Calculations on BiFePb₂O₆ (space group P4/mmm) with DFT (PBEsol) yield a largest atomic spin magnetic moment of 3.015 μ_B.
Calculations on FePb2TaO6 (space group Fm-3m) (+2% biaxial strain in the (111) plane) with LDA (VWN)+U (remark: doubtful) yield a largest atomic spin magnetic moment of 4.247 μ_B. When unstrained FePb2TaO6 (alloy, R3m) is measured, the ordered moment is 3.08 μB (for Fe, 10 K, neutron powder diffraction).
With HSEsol, we obtain for cubic SrVO3 (space group Pm-3m) (spins ferromagnetic) (remark: doubtful) a largest atomic spin magnetic moment of 1.051 μ_B.
With DFT (PBE), we obtain for CuGe₂Sn₃O₆ (space group P4mm) a largest atomic spin magnetic moment of 0.081 μ_B.
Calculations on Li2MnF4 (space group Cmmm) (-1% biaxial strain in the (001) plane) with PBE+U yield a largest atomic spin magnetic moment of 4.688 μ_B.
With AM05+U, we obtain for MnSc₂S₄ (space group Fd-3m) a largest atomic spin magnetic moment of 4.520 μ_B. In the lab, it shows an ordered moment of 5.27 μB (cubic spinel, single crystal, for Mn, 1.38 K, single-crystal neutron diffraction refinement).
With DFT (PBE), we obtain for GaCo₈Fe₄Si₃ (space group R-3m) a largest atomic spin magnetic moment of 2.840 μ_B.
Calculations on Mn₂ScInO₆ (space group P-3m1) (-3.6% equibiaxial strain in (0001)) with LAK yield a largest atomic spin magnetic moment of 3.716 μ_B.
With DFT (PBEsol), we obtain for As2FeAlO6 (space group C2/m) (remark: doubtful) a largest atomic spin magnetic moment of 2.149 μ_B.
With DFT (LDA), we obtain for AlTiO3 (space group P3m1) a largest atomic spin magnetic moment of 0.696 μ_B.
Calculations on ZnEuCl₄ (space group Pnna) with PBE+U yield a largest atomic spin magnetic moment of 6.740 μ_B.
With DFT (r2SCAN), we obtain for MnS (space group R-3m) a largest atomic spin magnetic moment of 4.272 μ_B. Experiment gives MnS (α, Fm-3m) an ordered moment of 5 μB (for Mn, low temperature, neutron diffraction).